γ-Ag2WO4 (space group Fd-3m), on the r2SCAN structure | r2SCAN with spin-orbit coupling | calculated band-gap energy: 2.03 eV; vs measured: band gap 3.21 eV (powder, diffuse reflectance)
monoclinic CuF2 | GGA-PBEsol | average volume per atom: 11.5 Å^3/atom; vs measured: volume 11.45 Å³/atom (diffraction)
MoPt2-type VPt2 (space group Immm) | LAK | a-axis lattice constant: 2.772 Å | unit cell dimension b: 3.860 Å | c: 8.505 Å; vs measured: a = 2.724, b = 8.302 Å (X-ray powder diffraction, on the paper's own axes)
cubic RuSe2 | rev-vdW-DF2 | calculated minimum direct band gap: 0.54 eV
NaBrO3 (space group P213) | optB86b-vdW | average volume per atom: 14.9 Å^3/atom; vs measured: volume 15.09 Å³/atom (diffraction)
AlB2-type CrB2 (space group P6/mmm) | r2SCAN0 | spin moment per Cr atom: 2.47 μ_B; vs measured: ordered moment 0.5 μB (hexagonal C32 (AlB2-type), single crystal, for Cr, neutron scattering)
Cu3CdTi4O12 (space group Im-3) | HSE06+D3 (remark: of the electrons alone, at long wavelengths) | refractive index: 2.44 | Δn: 0.000
K2WO4 (space group C2/m) | HSE06, corrected for spin-orbit coupling | calculated minimum direct band gap: 6.31 eV
NbNi3 (space group Pmmn) | r²SCAN | cohesive energy: 5.36 eV per atom
Y2Mo4O15 (space group P21/c) | r²SCAN | calculated minimum direct band gap: 3.80 eV
cubic SiAs2 | HSE06+D3 | heat of formation: -0.06 eV per atom; vs measured: SiAs2 (Pbam): formation enthalpy -11.1 kJ/mol, or -0.03835 eV/atom (298 K, direct synthesis drop calorimetry)
PdSn2 (space group I41/acd) | r²SCAN | average volume per atom: 21.9 Å^3/atom; vs measured: volume 21.37 Å³/atom (diffraction)